Calculated properties

Q: What does r2SCAN give for Au4PbSnP4 in Amm2, no. 38 ((001) biaxial strain, ε = -2.25%)?
A: The cell volume per atom is 20.2 Å³ per atom.

Task: estimate the PET-OMAD-S (machine-learned potential) result for HfSnO4 in I41/a.
Answer: cell volume per atom 11.2 Å³ per atom

Task: estimate the PBE result for NaCl-type copper monoxide.
Answer: cell volume per atom 9.6 Å³ per atom
In the lab, CuO (C2/c) shows a volume of 10.13 Å³/atom (diffraction).

Task: estimate the PET-OMat-S (machine-learned potential) result for HfMn3Fe3Ge6 in P2, no. 3 (-2% [100] uniaxial strain).
Answer: cell volume per atom 13.8 Å³ per atom

Task: estimate the SevenNet-l3i5 (machine-learned potential) result for scandium sesquioxide (Sc2O3) in R-3c, no. 167.
Answer: cell volume per atom 12.0 Å³ per atom
In experiments on Sc2O3 (Ia-3), the volume is 11.92 Å³/atom (diffraction).

Task: estimate the MACE-MPA-0 (machine-learned potential) result for Cu2InAlO4 in P-3m1, no. 164.
Answer: cell volume per atom 12.3 Å³ per atom

Task: estimate the PET-OMAD-S (machine-learned potential) result for Mo2Si5C7 in R3m, no. 160 ((0001) biaxial strain, ε = +3%).
Answer: cell volume per atom 11.4 Å³ per atom

Q: What does rev-vdW-DF2 give for GeBiSbTe4 in R3m, no. 160?
A: The cell volume per atom is 31.9 Å³ per atom.

Task: estimate the PET-MAD-S 1.6 (machine-learned potential) result for Nb5CN4 in R-3m, no. 166 (external pressure of 20 GPa).
Answer: cell volume per atom 10.3 Å³ per atom

Q: What does PBE give for CoAgGa in P3m1, no. 156 (↑↓↑↓ spin stacking of (10-11) planes)?
A: The cell volume per atom is 14.8 Å³ per atom.

Q: What does PBE give for CuZnO2 in P3m1, no. 156?
A: The cell volume per atom is 12.0 Å³ per atom.

Q: What does PBE give for Pr2VB2 in P42/mnm?
A: The cell volume per atom is 19.6 Å³ per atom.

Task: estimate the WC result for InLiZnS2 in I-4m2, no. 119.
Answer: cell volume per atom 19.7 Å³ per atom

Q: What does LDA give for Ga4P3As in Amm2?
A: The cell volume per atom is 20.2 Å³ per atom.

Q: What does PET-OMat-S (machine-learned potential) give for WMoO5 in I4mm, no. 107 (external pressure of 5 GPa)?
A: The cell volume per atom is 17.6 Å³ per atom.

Q: What does revPBE give for L10 NiFe?
A: The cell volume per atom is 11.7 Å³ per atom.
Measurements on it find a volume of 11.49 Å³/atom (diffraction).

Task: estimate the r2SCAN result for ordered Al0.25Ga0.75N in P3m1, no. 156 (-0.75% [11-20] uniaxial strain).
Answer: cell volume per atom 11.1 Å³ per atom

Task: estimate the PBE result for ordered Ge0.75Si0.25O2 in C2, no. 5 ((010) biaxial strain, ε = -0.8%).
Answer: cell volume per atom 15.4 Å³ per atom

Q: What does PBEsol give for Cd2SeSO8 in Amm2?
A: The cell volume per atom is 13.8 Å³ per atom.

Task: estimate the PET-MAD-S 1.6 (machine-learned potential) result for ZnCdIn4Se8 in C2, no. 5 (-1% [001] uniaxial strain).
Answer: cell volume per atom 28.2 Å³ per atom

Q: What does MACE-MPA-0 (machine-learned potential) give for Pb2BiTaO6 in Pmm2, no. 25 (external pressure of 1.5 GPa)?
A: The cell volume per atom is 17.2 Å³ per atom.

Task: estimate the Tersoff (force field) result for ordered Si0.5Ge0.5 in P2_1/m, no. 11.
Answer: cell volume per atom 21.3 Å³ per atom

Q: What does r2SCAN give for Nb3Te4 in P6_3/m, no. 176?
A: The cell volume per atom is 26.5 Å³ per atom.
As measured, it has a volume of 25.69 Å³/atom (diffraction).

Q: What does PBEsol+D3 give for 2H-stannic sulfide?
A: The cell volume per atom is 21.7 Å³ per atom.